First-principles data

Within PBE, Ti3VO8 in P-4m2 (+3% uniaxial strain along [001]) is found to have a unit-cell parameter a of 3.754 Å, a cell length c of 9.919 Å, a mass per unit volume of 3.831 g/cc, an average nearest-neighbour interatomic distance of 1.932 Å, a distance from oxygen to the closest atom in its first coordination shell of 1.920 Å and a longest O bond length in the first coordination shell of 2.046 Å.
Within r2SCAN+D4, a sheet of BiSbSe3 (+0.75% biaxial strain in its plane) (remark: doubtful) is found to have an electron affinity of 5.09 eV.
SrAg2Ga in R-3m was studied in PET-OMat-S (machine-learned potential), where its incompressibility equals 42 GPa.
Hf5NbC6 in C2/m was studied in PBE, where its volume per atom equals 12.3 Å³ per atom.
InGa4As5 in R3m (at 2 GPa) was studied in PET-OMat-S (machine-learned potential), where its volume per atom equals 24.2 Å³ per atom.
Within LDA, Pb5Ge11 in P3m1 is found to have an elastic stiffness coefficient c33 of 120.5 GPa, an elastic stiffness coefficient c44 of 27.24 GPa, a VRH Poisson's ratio of 0.254, a longitudinal sound velocity v_l (polycrystalline) of 3.667 km s⁻¹, a transverse wave speed c_T in a polycrystalline solid of 2.105 km s⁻¹ and a θ_D^el of 233.9 K.
AlTaS4 in Cmmm (-2% uniaxial strain along [100]) was studied in MACE-MPA-0 (machine-learned potential), where its volume per atom equals 20.2 Å³ per atom.
FeNbO2F2 in Imma was studied in r²SCAN, where its net magnetic moment μ equals 0.66 μB/atom.
nickel in Fm-3m was studied in PBEsol, where its volume per atom equals 10.4 Å³ per atom. As measured, it has a volume of 10.94 Å³/atom (293 K, diffraction).
Within PBEsol, TiHfCN in P4/mmm (+2% biaxial strain in the (001) plane) is found to have a volume per atom of 11.1 Å³ per atom.
Within PET-MAD-S 1.6 (machine-learned potential), Pb4C3Ge in Amm2 (-3% biaxial strain in the (010) plane, other dimensions held) is found to have a strain energy per atom of 19.87 meV/atom and an average of the two in-plane principal stresses (tension taken as positive) of -5.173 GPa.
Within LAK, Cd2STe in P-4m2 is found to have an incompressibility of 44 GPa.